DFT results

[harmonic transition-state theory on rev-vdW-DF2] Co(CH₂CHCH₂)(ad) → Co(CH₂CHCH)(ad) + H(ad) on Co/Si-terminated CoSi(100) precovered with 15.4 × 10¹⁴ Si atoms/cm², 1.17 nm² cell (remark: this method missed its lab check on clean surfaces' barriers; the surface itself rearranges; the layer rearranges into a higher form than its reference, and a lower one may exist; the barrier may be too low, as DFT didn't follow the whole path): log10 of the forward rate constant in s⁻¹ (200 °C) = 1.5, log10 of the forward rate constant in s⁻¹ (300 °C) = 3.5, log10 of the forward rate constant in s⁻¹ (400 °C) = 4.9, log10 of the backward rate constant in s⁻¹ (300 °C, per site at unit coverages) = 3.1
[harmonic transition-state theory on optB88-vdW//rev-vdW-DF2] reaction CH* → C* + H* on Al-terminated Al₃Ti(110) (remark: the same calculation in rev-vdW-DF2 missed its lab check on barriers): log10 of the forward rate constant in s⁻¹ (200 °C) = 1.9, log10 of the forward rate constant in s⁻¹ (300 °C) = 3.9, log10 of the forward rate constant in s⁻¹ (400 °C) = 5.3, log10 of the backward rate constant in s⁻¹ (300 °C, per site at unit coverages) = 9.7
[RPBE] Cu₂TiAl intermetallic in Fm3̄m: lattice constant a = 6.090 Å; vs observed: a = 6.024 Å (diffraction)
[PBEsol ΔSCF on r2SCAN+rVV10 geometries] uncovered (111) face of iridium, N atom (bonded to H and 2 C, and to Ir of the surface) of intact adsorbed HNMe2, coverage 0.98 per nm² (remark: its lab check passed, but had no case like this): core-level N 1s binding energy (from the Fermi level, calibrated to one measured line) = 399.99 eV
[r2SCAN ΔSCF on r2SCAN+rVV10 geometries] hydroxylated monoclinic ZrO₂(1̄11) surface (4.5 bridging OH/nm²), Cl atom (bonded to O and Zr of the surface; accepting an H bond from O) of reacted Cl2 (split into Cl (on Zr) and ClHO (with OH from the slab, on Zr)), coverage 0.75 per nm² (remark: not checked against measurements; other products may be lower; less sure, as electrons probably drifted into a level that the hole pulls down): core-level Cl 2p3/2 binding-energy shift (relative to Cl bonded to Cl in gaseous Cl2) = -2.32 eV, final-state (screening) part of the Cl 2p3/2 shift (relative to Cl bonded to Cl in gaseous Cl2) = -2.16 eV
[PBE0-D3(BJ)//ωB97X-D3(BJ)] gas-phase DEA reaction SiHFI₂ + e⁻ → SiHFI + I⁻ (remark: not checked against measurements): thermochemical threshold energy at 0 K = 0.16 eV
[B3LYP-D4/C-PCM] TS2 (Sn–O bond cleavage, SnO₂ model cluster Sn(OH)₃-OSn(OH)₃, aqueous F⁻ etchant), no further explicit waters, etchant at 1 mol/L, a path on which the metal first binds the new group; at this point: Sn-O breaks: Sn-O distance (bond to the leaving group) = 3.161 Å, magnitude of the imaginary frequency = 79 cm-1
[HSE] baddeleyite-type HfO₂, O-Si pair (Oᵢ–Si_Hf), charge +1, spin 1/2, about C1 symmetry, nucleus: Hf with 7 O at 2.05 to 2.21 Å, 2.98 Å from the atom with the most spin (remark: the isotropic part lacks core polarization): principal ¹⁷⁷Hf hyperfine value (smallest in size) = 5.51 MHz, principal ¹⁷⁷Hf hyperfine value (middle in size) = 5.85 MHz, principal ¹⁷⁷Hf hyperfine value (largest in size) = 10.8 MHz
[r2SCAN+rVV10//PBE0-D3(BJ)] gas-phase reaction BH2F → BF + H2 (remark: the same calculation in ωB97M-V missed its lab check on main-group barriers): activation enthalpy at 298 K (one step) = 379.0 kJ/mol
[PBE0-D3(BJ)//ωB97X-D3(BJ)] Ge(SH)₂⁻ formation through loss of neutral SH in DEA to gaseous Ge(SH)₃ (remark: not checked against measurements): thermochemical threshold energy at 0 K = 0.49 eV
[HSE] amorphous In-Ga-Zn oxide (In:Ga:Zn = 1:1:2), O vacancy (charge +1; the missing O was bonded to 1 In and 2 Ga; nearest metals Ga at 1.8 Å, In at 2.3 Å, Ga at 3.0 Å, Zn at 3.1 Å and Ga at 3.4 Å) (remark: not checked against measurements; a learned potential made the glass; it may ionize in a larger cell): energy relative to the mean of the two neighbouring charge states (positive if this form is never stable) = 0.48 eV
[B2GP-PLYP-D3(BJ)//ωB97X-D3(BJ)] gas-phase dissociation HfCl4(NCMe) → HfCl3(NCMe) + Cl, NCMe: acetonitrile (remark: not checked against measurements): bond dissociation energy at 0 K = 4.78 eV
[r²SCAN] O_i in an W(110)/a-Al₂O₃/W(110) stack, 3.5 Å inside the electrode from interface 1, 8.8×10¹³ per cm² (remark: one site in one model): length of the O atom's shortest bond, to W = 1.95 Å
[r2SCAN+rVV10] F-substituted rutile TiO₂ (8-f.u. supercell, 4 F_O, 1 titanium vacancy), lowest arrangement found, stress-free, space group C2/m (remark: not checked against measurements): mean bond length of Ti = 1.929 Å, shortest bond of Ti = 1.783 Å, effective coordination number of Ti = 5.6, largest displacement of Ti from its ideal site = 0.17 Å, largest displacement of O from its ideal site = 0.13 Å, largest displacement of F from its ideal site = 0.21 Å
[r2SCAN (VASP)] Ag in Fm3̄m, tin replacing silver at the intrinsic stacking fault on the (111) plane (remark: this method missed its lab check): change in the fault energy per 1% of sites (estimated for a dilute random solution) = -1.8 mJ/m²
[r²SCAN] a-InZnO (In:Zn = 1:3), O atom (neighbours Zn at 1.92 Å (which has 3 O), Zn at 1.98 Å (4 O), In at 2.15 Å (6 O); 2.23 Å from the defect) at an O vacancy holding one H (charge -1; as H on metal; the missing O was bonded to 1 In and 3 Zn; nearest metals Zn at 1.5 Å, Zn at 1.7 Å, Zn at 1.8 Å, Zn at 2.6 Å and Zn at 2.9 Å) (remark: such values missed their lab check; a learned potential made the glass; metals trap two of the electrons, and in HSE06 such forms are almost never as stable as charge +1): quadrupole coupling C_Q of ¹⁷O = 4.61 MHz, field-gradient asymmetry η = 0.73